Simulation summary

Within r2SCAN, SrAl2Te4 (space group I422, #97) is found to have a lowest zone-center optical phonon frequency (negative if imaginary) of 40.55 1/cm, an orientation-averaged phonon thermal conductivity at 300 K of 1.431 W/mK, a κL (⊥ c, 300 K) of 0.815 W/mK, a c-axis phonon thermal conductivity κph at T = 300 K of 2.664 W/mK and a κl,avg (300 K, no isotope scattering) of 1.445 W/mK.
Within r2SCAN, ZrNiAuAl (space group P-6m2, #187) is found to have a calculated band gap Eg of 0.00 eV.
Mg2SeTe (space group I-42d) (+0.75% biaxial strain in the (100) plane) was studied in HSE06, where its calculated minimum direct band gap equals 3.207 eV.
cubic BAs (space group F-43m, #216) (under biaxial strain of +2% in the (110) plane) was studied in PBEsol (remark: without LO-TO splitting), where its highest phonon wavenumber at q = 0 (without LO–TO splitting) equals 680 1/cm. In experiments on unstrained BAs (zinc blende, F-43m), the highest zone-centre phonon is 698 cm⁻¹ (single crystal, 294 K, Raman spectroscopy).
Within HSE06, CdZn4Se5 (space group R3m, #160) (under biaxial strain of -2.25% in the (0001) plane) (remark: without LO-TO splitting) is found to have a highest phonon wavenumber at q = 0 (without LO–TO splitting) of 247 1/cm.
Within PET-OMAD-S (machine-learned potential), TaVCu6Zn4 (space group I4/mmm, #139) (+3.6% [110]/[001] shear strain) (remark: without LO-TO splitting) is found to have a highest phonon wavenumber at q = 0 (without LO–TO splitting) of 262 1/cm.
Sn3NO4F3 (space group R3, #146) (under 5 GPa) was studied in PBEsol (remark: doubtful: two programs disagree under PBEsol), where its calculated band gap Eg equals 0.93 eV.
Cd4ZnS4Te (space group I-4m2, #119) was studied in PET-MAD-S 1.6 (machine-learned potential), where its lowest zone-center optical phonon frequency (negative if imaginary) equals 31.33 1/cm, its orientation-averaged phonon thermal conductivity at 300 K equals 3.961 W/mK, its κL (⊥ c, 300 K) equals 4.765 W/mK and its κl,avg (300 K, no isotope scattering) equals 4.050 W/mK.
SrLaAgIn (space group F-43m, #216) was studied in vdW-DF-cx, where its formation energy from the elements equals -0.38 eV atom⁻¹.
Within r2SCAN, Ag3As11 (space group Cm, #8) is found to have a V/N of 25.0 A^3/atom.
Within r2SCAN+D3(BJ), In2Sb2S3Te3 (space group R-3m) (on the lattice of Bi2Sb2S3Te3) is found to have a lowest zone-center optical phonon frequency (negative if imaginary) of -118.9 1/cm.
ZrTiTe4 (space group P2/m) (+5.4% shear strain between [010] and [100]) was studied in r2SCAN+rVV10, where its electronic density of states near the Fermi level (within about 0.2 eV) equals 0.309 states/eV per atom.